First-principles data

Task: estimate the PET-MAD-S 1.6 (machine-learned potential) result for cubic lead titanate (remark: without LO-TO splitting).
Answer: highest-frequency Γ mode without LO–TO splitting 479 1/cm
When PbTiO3 (tetragonal, P4mm) is measured, the highest zone-centre phonon is 794 cm⁻¹ (single crystal, A1(LO3) mode, Raman).

Task: estimate the MACE-MPA-0 (machine-learned potential) result for PtCoNi2Si4 [Pm] (remark: without LO-TO splitting).
Answer: highest-frequency Γ mode without LO–TO splitting 391 1/cm

Q: What does PET-OMat-S (machine-learned potential) give for tetragonal WTeO6 [P4/mmm] (remark: without LO-TO splitting)?
A: The highest-frequency Γ mode without LO–TO splitting is 894 1/cm.

Task: estimate the MACE-MPA-0 (machine-learned potential) result for rhombohedral SnZnTe2 [R-3m] (remark: without LO-TO splitting).
Answer: highest-frequency Γ mode without LO–TO splitting 125 1/cm

Q: What does DFT-PBEsol give for B1 aluminum nitride ((001) plane strained biaxially by -3%) (remark: without LO-TO splitting)?
A: The highest-frequency Γ mode without LO–TO splitting is 603 1/cm.
Measurements on AlN (F-43m) find a highest zone-centre phonon of 646 cm⁻¹ (film, infrared spectroscopic ellipsometry).

Task: estimate the GFN1-xTB (tight binding) result for orthorhombic Al2PAs [Pmn2_1] (remark: without LO-TO splitting).
Answer: highest-frequency Γ mode without LO–TO splitting 406 1/cm

Task: estimate the DFT-PBEsol result for InTe [I4/mcm] (remark: without LO-TO splitting).
Answer: highest-frequency Γ mode without LO–TO splitting 181 1/cm

Q: What does PET-OMat-S (machine-learned potential) give for Zr3Ag3In2 [Pmm2] (remark: doubtful: it relaxed to a cell whose proportions differ from the given one's by over 8%; without LO-TO splitting)?
A: The highest-frequency Γ mode without LO–TO splitting is 192 1/cm.

Q: What does PET-MAD-S 1.6 (machine-learned potential) give for YAgOS [I-4m2] (at 2 GPa) (remark: without LO-TO splitting)?
A: The highest-frequency Γ mode without LO–TO splitting is 411 1/cm.

Q: What does DFT (LDA) give for trigonal TiS2 (titanium disulfide) [P-3m1] (remark: without LO-TO splitting)?
A: The highest-frequency Γ mode without LO–TO splitting is 393 1/cm.

Task: estimate the PET-OMat-S (machine-learned potential) result for monoclinic HfNb3Si4 [Pm] (remark: without LO-TO splitting).
Answer: highest-frequency Γ mode without LO–TO splitting 440 1/cm

Q: What does PET-OMat-S (machine-learned potential) give for rhombohedral CuCrS2 (copper chromium disulfide) [R3m] ((0001) plane strained biaxially by +2%) (remark: without LO-TO splitting)?
A: The highest-frequency Γ mode without LO–TO splitting is 386 1/cm.

Task: estimate the DFT-PBEsol result for orthorhombic Li2PdO2 [Immm] (-1.5% [010] uniaxial strain) (remark: without LO-TO splitting).
Answer: highest-frequency Γ mode without LO–TO splitting 654 1/cm

Task: estimate the PBEsol+D3 result for 3R-copper indium oxide ((11-20) plane strained biaxially by -1.6%) (remark: without LO-TO splitting).
Answer: highest-frequency Γ mode without LO–TO splitting 692 1/cm
Measurements on unstrained CuInO2 (3-layer polytype, R-3m) find a highest zone-centre phonon of 678 cm⁻¹ (powder, Raman).

Q: What does DFT-PBEsol give for cubic NbP (niobium phosphide) [Fm-3m] (remark: without LO-TO splitting)?
A: The highest-frequency Γ mode without LO–TO splitting is 303 1/cm.
In experiments on NbP (I41md), the highest zone-centre phonon is 391 cm⁻¹ (single crystal, Raman at room temperature).

Task: estimate the PBE+D3(BJ) result for monoclinic CaMgCl4 [C2/m] (+1% [010] uniaxial strain) (remark: without LO-TO splitting).
Answer: highest-frequency Γ mode without LO–TO splitting 314 1/cm

Task: estimate the DFT-PBEsol result for orthorhombic InGa2AlSb4 [Pmm2] (P = 2 GPa) (remark: without LO-TO splitting).
Answer: highest-frequency Γ mode without LO–TO splitting 332 1/cm

Task: estimate the DFT-PBEsol result for tetragonal PtHg2 [P4/mmm] (+3% [110] uniaxial strain) (remark: without LO-TO splitting).
Answer: highest-frequency Γ mode without LO–TO splitting 168 1/cm

Task: estimate the DFT-PBEsol result for orthorhombic BiGa2N3 [Imm2] (remark: without LO-TO splitting).
Answer: highest-frequency Γ mode without LO–TO splitting 660 1/cm

Q: What does DFT-PBE give for orthorhombic MgZn3Te4 [Pmm2] (remark: without LO-TO splitting)?
A: The highest-frequency Γ mode without LO–TO splitting is 260 1/cm.

Task: estimate the DFT-PBEsol result for α-boron suboxide (-0.8% [1-100] uniaxial strain) (remark: without LO-TO splitting).
Answer: highest-frequency Γ mode without LO–TO splitting 1155 1/cm

Q: What does PET-OMat-S (machine-learned potential) give for YMnAl [P4/nmm] (remark: without LO-TO splitting)?
A: The highest-frequency Γ mode without LO–TO splitting is 324 1/cm.

Task: estimate the DFT-PBE result for PtMg2 [Fm-3m] (remark: without LO-TO splitting).
Answer: highest-frequency Γ mode without LO–TO splitting 269 1/cm

Q: What does SevenNet-l3i5 (machine-learned potential) give for IrCu [C2/m] (remark: without LO-TO splitting)?
A: The highest-frequency Γ mode without LO–TO splitting is 284 1/cm.

Q: What does Tersoff (force field) give for hexagonal SiGe [P-6m2] (+1% [11-20] uniaxial strain) (remark: without LO-TO splitting)?
A: The highest-frequency Γ mode without LO–TO splitting is 501 1/cm.
In experiments on Si0.5Ge0.5 (diamond-type random alloy, Fd-3m), the highest zone-centre phonon is 490 cm⁻¹ (film, 300 K, Raman scattering).

Q: What does PET-OMat-S (machine-learned potential) give for Li5InP [P4/mmm] (remark: without LO-TO splitting)?
A: The highest-frequency Γ mode without LO–TO splitting is 451 1/cm.

Q: What does PET-OMAD-S+D3(BJ) (machine-learned potential) give for Ta2NiS5 [Cmcm] (+1% biaxial strain in the (010) plane, other dimensions held) (remark: without LO-TO splitting)?
A: The highest-frequency Γ mode without LO–TO splitting is 408 1/cm.
As measured, Ta2NiS5 (Cmcm) has a highest zone-centre phonon of 393 cm⁻¹ (the highest Raman-active mode, by Raman scattering, on a single crystal).

Task: estimate the DFT-r2SCAN result for trigonal Al2ScN3 [P3m1] (remark: without LO-TO splitting).
Answer: highest-frequency Γ mode without LO–TO splitting 831 1/cm

Q: What does PET-MAD-S 1.6 (machine-learned potential) give for monoclinic Ge5Sn7 [Cm] (remark: without LO-TO splitting)?
A: The highest-frequency Γ mode without LO–TO splitting is 239 1/cm.

Task: estimate the PBE+D3(BJ) result for ReSSe [P-3m1] (remark: without LO-TO splitting).
Answer: highest-frequency Γ mode without LO–TO splitting 378 1/cm

Q: What does MACE-MPA-0 (machine-learned potential) give for Al2AsSb [R3m] (-4.5% uniaxial strain along [0001], other dimensions held) (remark: without LO-TO splitting)?
A: The highest-frequency Γ mode without LO–TO splitting is 357 1/cm.

Task: estimate the EAM (force field) result for hexagonal PtAu [P-6m2] ((0001) plane strained biaxially by +2.25%) (remark: doubtful: it relaxed to a cell whose proportions differ from the given one's by over 8%; without LO-TO splitting).
Answer: highest-frequency Γ mode without LO–TO splitting 145 1/cm